Calculations on K$_{3}$Cu$_{2}$F$_{7}$ (No. 139) with r2SCAN yield a lattice constant a of 4.031 Å and a lattice constant c of 20.84 Å. In the lab, K3Cu2F7 (I4/mmm) shows a = 4.156, c = 20.52 Å (Sr3Ti2O7 type, single crystal, X-ray diffraction). Calculations on a tin-on-antimony substitution in Sr$_{3}$Pd$_{4}$Bi$_{2}$Sb$_{2}$ (No. 164) (25% Sn doping) with r2SCAN yield a lattice constant a of 4.766 Å, a lattice constant c of 14.52 Å, a mean distance from the doped site to its 10 nearest neighbours of 3.221 Å and a change in volume per atom of 0.970 %. Calculations on a titanium-on-vanadium substitution in zinc orthovanadate (Zn$_{3}$V$_{2}$O$_{8}$) (No. 64) (substituted fraction x = 1/4) with r2SCAN yield a lattice constant a of 6.043 Å, a lattice constant b of 11.62 Å, a lattice constant c of 8.263 Å, a mean distance from the doped site to its 4 nearest neighbours of 1.836 Å and a change in volume per atom of 0.790 %. Calculations on NaZn4P3 (C2/m) with PBEsol yield a lattice constant a of 6.882 Å, a lattice constant b of 3.976 Å, a lattice constant c of 10.81 Å, a density of 4.336 g/cm³, a mean distance to the nearest neighbour of 2.443 Å and a mean distance from Zn to its 3 nearest neighbours of 2.396 Å. Calculations on an iron-on-vanadium substitution in 1T-vanadium disulfide (No. 164) (11.1% Fe doping) with r2SCAN+D3(BJ) (remark: doubtful) yield a lattice constant a of 3.255 Å, a lattice constant c of 5.703 Å, a mean distance from the doped site to its 6 nearest neighbours of 2.282 Å and a change in volume per atom of 0.400 %. Calculations on UIr$_{3}$ (No. 221) with r2SCAN yield a lattice constant a of 4.024 Å, a density of 20.76 g/cm³, a mean distance to the nearest neighbour of 2.846 Å and a shortest distance between two atoms of 2.846 Å. Measurements on it find a = 4.023 Å. With r2SCAN, we obtain for a mercury-on-zinc substitution in Ca$_{3}$Ni$_{2}$Zn$_{2}$Sb$_{4}$ (No. 164) (substituted fraction x = 1/6) a lattice constant a of 4.341 Å, a lattice constant c of 16.26 Å, a mean distance from the doped site to its 7 nearest neighbours of 3.098 Å and a change in volume per atom of 1.145 %. Calculations on W substituting for Mo in Ta3Mo2Rh (P4/mmm) (1 in 8) with r2SCAN yield a lattice constant a of 3.221 Å, a lattice constant c of 9.537 Å, a mean distance from the doped site to its 14 nearest neighbours of 2.963 Å and a change in volume per atom of 0.104 %. Calculations on CaNiF$_{6}$ (No. 1) with r2SCAN yield a lattice constant a of 7.455 Å, a lattice constant b of 7.448 Å and a lattice constant c of 7.444 Å. Calculations on NiCuAl2 (Fm-3m) with r2SCAN yield a lattice constant a of 5.810 Å, a density of 5.969 g/cm³, a mean distance to the nearest neighbour of 2.516 Å and a shortest distance between two atoms of 2.516 Å. Calculations on a tantalum-on-bismuth substitution in rhombohedral bismuth ferrite (substituted fraction x = 1/8) with r2SCAN yield a lattice constant a of 5.546 Å, a mean distance from the doped site to its 6 nearest neighbours of 2.030 Å and a change in volume per atom of -0.509 %. Calculations on a tantalum-on-titanium substitution (15-fold site) in Ti$_{3}$Pt$_{2}$Si$_{3}$ (No. 63) (substituted fraction x = 1/18) with r2SCAN yield a lattice constant a of 3.807 Å, a lattice constant b of 10.07 Å, a lattice constant c of 12.55 Å, a mean distance from the doped site to its 15 nearest neighbours of 3.009 Å and a change in volume per atom of 0.017 %.